Simulation summary

| Formula | Space group | System | Method | Remark | Calculated band gap [eV] | measured |
|---|---|---|---|---|---|---|
| LaY$_3$Fe$_4$C$_4$ | I4mm, tetragonal | - | optB86b-vdW+U | - | 0.00 | - |
| Bi$_4$Te$_3$O$_4$ | Amm2, orthorhombic | - | HSE12+SOC | - | 0.00 | - |
| TiHfSb | I4mm | on the lattice of TiNbSb | vdW-DF3-opt2 | - | 0.00 | - |
| Nb$_3$Mo$_2$WB$_6$ | C2, monoclinic | - | HISS | - | 0.00 | - |
| Ca$_2$SnS$_4$ | Pbam, orthorhombic | - | PBEsol | - | 0.68 | Ca2SnS4 (orthorhombic): band gap = 2.32 eV |
| CuAl | Pm-3m, cubic | - | HSE06 | - | 0.00 | CuAl (C2/m): band gap = 0 eV (metallic, no gap) |
| wurtzite magnesium telluride | - | uniaxial [11-20] strain of -3%, laterally clamped | HSE06 | - | 3.35 | unstrained MgTe (β, wurtzite, P63mc): band gap = 3.49 eV (direct) |
| Zr$_2$RuSi$_2$ | Immm, orthorhombic | - | PBEsol+DMFT | - | 0.00 | - |
| Sb$_2$CrO$_2$S$_3$ | I4/mmm, tetragonal | - | PBEsol | - | 0.00 | - |
| ScIn$_3$ | I4/mmm, tetragonal | - | HSEsol | - | 0.00 | - |
| ZrTiNSe | P-6m2 | - | HSE06 | - | 0.00 | - |
| Ca$_4$TeSBr$_2$ | P2/m, monoclinic | - | optPBE-vdW | - | 0.00 | - |
| Al5N2PAs2 | R3m | - | HSEsol | - | 0.00 | - |
| PtS | P42/mmc | - | PBEsol | - | 0.52 | band gap = 1.4 eV (powder, diffuse reflectance) |
| Ba$_2$YSbO$_6$ | R-3, rhombohedral | with the lattice vectors of Ba$_2$BiSbO$_6$ | PBEsol0 | - | 5.85 | - |
| HfZnAl$_2$ | I4/mmm, tetragonal | with the lattice vectors of TaZnAl$_2$ | HSE06 | - | 0.00 | - |
| InAl2NAs2 | Cm | at 12 GPa | r2SCAN-L | - | 0.00 | - |
| MgHgS2 | R3m | - | HSE06 | - | 1.65 | - |
| RbInAsH | P3m1, trigonal | - | DD-r2SCANH | - | 1.60 | - |
| In2Ge2O7 | C2/m | on the lattice of Y2Ge2O7 | r2SCAN+D3(BJ) | - | 2.05 | unstrained In2Ge2O7 (C2/m): band gap = 4.43 eV |
| platinum disulfide | Fd-3m, cubic | - | PBEsol | - | 1.28 | PtS2 (P-3m1): band gap = 0.95 eV (layer-type structure) |
| SbCrF$_6$ | R-3, rhombohedral | - | HSE06 | doubtful: it relaxed to a cell whose proportions differ from the given one's by over 8% | 4.35 | - |
| Cd$_2$SnGeAs$_4$ | I-4, tetragonal | - | HSE06 | - | 0.34 | - |
| rock salt strontium oxide | Fm-3m, cubic | uniaxial [001] strain of +2.25%, laterally clamped | SCAN | - | 3.76 | unstrained SrO (Fm-3m): band gap = 5.7 eV |
| CsClF$_6$ | R-3m, rhombohedral | -2% [11-20] uniaxial strain | LDA | - | 3.18 | - |
| GeSe2 | C2221 | on the lattice of SiSe2 | PBEsol | - | 1.08 | unstrained GeSe2 (P21/c): band gap = 2.74 eV (at an unstated temperature) |
| TiNbRu$_2$ | P4/mmm, tetragonal | sheared by +3.6% between the [100] and [001] axes | WC | - | 0.00 | - |
| TlPN2 | Fd-3m | on the lattice of CsPN2 | GAM | - | 1.23 | - |
| Mg₂Cd₄TeSSe₄ | C2/m | - | r2SCAN+D3(BJ) | doubtful: the gap is so narrow that the bands may be crossed or inverted | 0.04 | - |
| MoCoAl$_5$ | P4/mmm, tetragonal | - | HSE06 | - | 0.00 | - |
| HgGaAlSe$_4$ | I-4, tetragonal | - | HISS | - | 2.63 | - |
| VW | Pm-3m, cubic | SL with (m, n) = (1, 1) | HSE06 | - | 0.00 | - |